DFT results

Calculations on MnZn₂ (#123) with PET-OMat-S (machine-learned potential) (remark: not the ground state) yield a polycrystalline shear modulus in the Voigt-Reuss-Hill approximation of 29.29 GPa, an E_VRH of 76.05 GPa, an elastic constant C11 of 121.1 GPa, an elastic constant C12 of -5.95 GPa, an elastic constant C13 of 58.99 GPa and an elastic constant C33 of 146.8 GPa.

Calculations on Cu₂Co₈In₅Ga (#139) with r2SCAN yield a formation energy of 0.19 eV atom⁻¹.

With r2SCAN, we obtain for CoCuAl₂ (#139) (uniaxial [110] strain of -2%) a N(E) within ~0.2 eV of EF of 0.464 states/eV per atom, an energy relative to the unstrained structure of 2.314 meV atom⁻¹ and a uniaxial stress (tension positive) of -2.897 GPa.

With PBEsol, we obtain for Sc₆IrCo₅ (#65) (uniaxial [001] strain of +4.5%) a N(E) within ~0.4 eV of EF of 0.512 states/eV per atom, a spin polarization near the Fermi level of 1.03 % and a uniaxial stress (tension positive) of 5.240 GPa.

Calculations on CdHgS2 (R3m) with SevenNet-l3i5 (machine-learned potential) yield a V/N of 26.7 Å³/atom.

Calculations on MnTiVO₄ (#8) (-0.8% equibiaxial strain in (010)) with r2SCAN yield a spin polarization near the Fermi level of -19.59 % and a largest single-site spin moment (m_max) of 4.350 μB.

With MACE-MPA-0+D3(BJ) (machine-learned potential), we obtain for Cs4CrTe4 (I-42m) a lowest ω_opt(Γ) (< 0 if imaginary) of 28.32 cm⁻¹.

Calculations on Sc3TiSn2N2 (P3m1) with SevenNet-l3i5 (machine-learned potential) yield a formation energy of -1.28 eV atom⁻¹.

Calculations on WIrCoCu (F-43m) with SevenNet-l3i5 (machine-learned potential) yield a V/N of 13.5 Å³/atom.

With PBEsol, we obtain for Ag₄Cu₃Al (#139) (remark: without LO-TO splitting) a top zone-centre optical mode of 262 cm⁻¹.

Calculations on HfCoSi (#62) (+2% equibiaxial strain in (010)) with PBEsol yield a V/N of 14.3 Å³/atom.

Measurements on C6H2B2Cl2O4 (P-1) at ambient pressure find a volume of 13.04 Å³/atom (100 K, diffraction). With HSE06+D3, we obtain for C₆H₂B₂Cl₂O₄ (#2) (at 4 GPa) a V/N of 10.9 Å³/atom.